formula & space group & case & functional & volume [Å³/atom] & measured \\
\hline
Ca2Sn2Se3Te3 & Cm & - & GGA-PBE & 32 & - \\
ScTlF₄ & P4/mmm & - & GGA-PBE & 19 & - \\
willemite-II Si3N4 & I-43d & at 5 GPa & PET-MAD-S 1.6 (machine-learned potential) & 9 & Si3N4 (P63/m) at ambient pressure: volume 10.39 Å³/atom (150 K, diffraction) \\
Sn₄Cu₄NiAu₃ & Amm2 & - & SevenNet-l3i5 (machine-learned potential) & 18 & - \\
Pd2Si & P63/mmc & at 6 GPa & GGA-PBEsol & 13 & Pd2Si (P-62m) at ambient pressure: volume 13.94 Å³/atom (diffraction) \\
ZnCd₃S₄ & Cm & -2.4% uniaxial strain parallel to [100] & MACE-MPA-0 (machine-learned potential) & 24 & - \\
Sn₃Si₃C₂ & P3m1 & - & LDA & 17 & - \\
Sc4GaAl3N8 & Pm & +2% uniaxial strain along [100] & PET-OMAD-S (machine-learned potential) & 10 & - \\
HgCdS₂ & P4̄m2 & +2% uniaxial strain parallel to [110] & Stillinger-Weber (force field) & 25 & - \\
Zr₄HfN₅ & I4/m & under biaxial strain of +3.6% in the (100) plane & revPBE & 13 & - \\
GaIn₂Cu₃Se₆ & P4̄m2 & - & GGA-PBEsol & 23 & - \\
CdI2-type nickel(IV) oxide & - & - & PET-OMAD-S+D3(BJ) (machine-learned potential) & 10 & - \\
Li₃FeN₂ (lithium nitridoferrate(III)) & Ibam & -1.2% uniaxial strain parallel to [010] & GGA-PBEsol & 8 & - \\
Ni₂Co₂GeSi₃ & Pm & under biaxial strain of +1.6% in the (001) plane & WC & 12 & - \\
TiSn2S3Se3 & P3m1 & +2.4% biaxial strain in the (0001) plane & PET-OMat-S+D3(BJ) (machine-learned potential) & 23 & - \\
In₂MgGeO₆ & P6̄m2 & P = 6 GPa & LDA & 11 & - \\